DFT (r2SCAN) run on CaY4Bi5 in I4/m finished: shear modulus of elasticity = 27 GPa, elastic modulus = 69 GPa
r2SCAN+D4 run on Sc4Se3SCl4 in P2_1/m finished: shear modulus of elasticity = 19 GPa, elastic modulus = 47 GPa
DFT (r2SCAN) run on GeB4O7 in P-1 finished: shear modulus of elasticity = 12 GPa, elastic modulus = 29 GPa
DFT (r2SCAN) run on cubic boron arsenide in F-43m finished: shear modulus of elasticity = 137 GPa, elastic modulus = 310 GPa [lab value: shear modulus = 128 GPa (cubic), Young's modulus = 388 GPa (cubic, single crystal)]
DFT (r2SCAN) run on LiGdSi2N4 in Pc finished: shear modulus of elasticity = 70 GPa, elastic modulus = 181 GPa
r2SCAN+U run on Li2GaRhTi2O8 in P2_12_12_1 finished: shear modulus of elasticity = 64 GPa, elastic modulus = 167 GPa
DFT (r2SCAN) run on Ba4Zr4Al14Te in P-3m1 finished: shear modulus of elasticity = 21 GPa, elastic modulus = 51 GPa
r2SCAN+U run on LiFeB2O5 in P-1 finished: shear modulus of elasticity = 58 GPa, elastic modulus = 146 GPa
DFT (r2SCAN) run on IrPd7Bi2Sb6 in P-3m1 finished: shear modulus of elasticity = 31 GPa, elastic modulus = 85 GPa
DFT (r2SCAN) run on TiVB2C in R-3m finished: shear modulus of elasticity = 234 GPa, elastic modulus = 546 GPa
r2SCAN+rVV10 run on germanium diselenide in Fd-3m finished: shear modulus of elasticity = 24 GPa, elastic modulus = 63 GPa [lab value: GeSe2 (amorphous): shear modulus = 10 GPa, Young's modulus = 27.5 GPa]
DFT (r2SCAN) run on Li2SrAl2O2N2 in P4_2/m finished: shear modulus of elasticity = 78 GPa, elastic modulus = 190 GPa
DFT (r2SCAN) run on CdZnP4 in Pc finished: shear modulus of elasticity = 37 GPa, elastic modulus = 95 GPa
DFT (r2SCAN) run on Ba9Nb7F53 in P1 finished: shear modulus of elasticity = 20 GPa, elastic modulus = 52 GPa
DFT (r2SCAN) run on LiBaMgAlSiN4 in I-4 finished: shear modulus of elasticity = 81 GPa, elastic modulus = 201 GPa
DFT (r2SCAN) run on Ni6GaO8 in Fm-3m finished: shear modulus of elasticity = 44 GPa, elastic modulus = 123 GPa
DFT (r2SCAN) run on Ga4RhN5 in P-4m2 finished: shear modulus of elasticity = 85 GPa, elastic modulus = 222 GPa
r2SCAN+rVV10 run on CsRbC2O4 in P2_1/c finished: shear modulus of elasticity = 10 GPa, elastic modulus = 26 GPa
r2SCAN+rVV10 run on Ca2LaAgAsBr5 in P-3m1 finished: shear modulus of elasticity = 11 GPa, elastic modulus = 29 GPa
r2SCAN+rVV10 run on YIn2Te4 in R-3m finished: shear modulus of elasticity = 6 GPa, elastic modulus = 16 GPa
DFT (r2SCAN) run on TaSiSb in P4/nmm finished: shear modulus of elasticity = 104 GPa, elastic modulus = 252 GPa
DFT (r2SCAN) run on LaYTi2S6 in P21/m finished: shear modulus of elasticity = 39 GPa, elastic modulus = 101 GPa
DFT (r2SCAN) run on MoSi62N in R3m finished: shear modulus of elasticity = 65 GPa, elastic modulus = 159 GPa
DFT (r2SCAN) run on X2-Y2SiO5 in C2/c finished: shear modulus of elasticity = 63 GPa, elastic modulus = 155 GPa [lab value: shear modulus = 47 GPa (X2, ceramic), Young's modulus = 155 GPa (polycrystal, impulse excitation)]
DFT (r2SCAN) run on BaZr2Ru3PtAl2 in P4/nmm finished: shear modulus of elasticity = 42 GPa, elastic modulus = 102 GPa
r2SCAN+U+rVV10 run on CuCrO4 in Pnma finished: shear modulus of elasticity = 36 GPa, elastic modulus = 90 GPa
DFT (r2SCAN) run on rock-salt SnTe in Fm-3m finished: shear modulus of elasticity = 31 GPa, elastic modulus = 75 GPa [lab value: shear modulus = 19.7 GPa (ultrasonic pulse echo), Young's modulus = 51.2 GPa (ultrasonic pulse echo)]
r2SCAN+rVV10 run on BaIr4Al5 in P4/nmm finished: shear modulus of elasticity = 34 GPa, elastic modulus = 88 GPa
DFT (r2SCAN) run on Be4ThN4 in Cmmm finished: shear modulus of elasticity = 97 GPa, elastic modulus = 247 GPa
DFT (r2SCAN) run on RbCu2VSe2S2 in Ama2 finished: shear modulus of elasticity = 13 GPa, elastic modulus = 33 GPa
DFT-PBEsol run on CsCl-type ScPt finished: shear modulus of elasticity = 45 GPa, elastic modulus = 122 GPa
DFT (r2SCAN) run on Mg3HgB6O13 in Cmc2_1 finished: shear modulus of elasticity = 81 GPa, elastic modulus = 211 GPa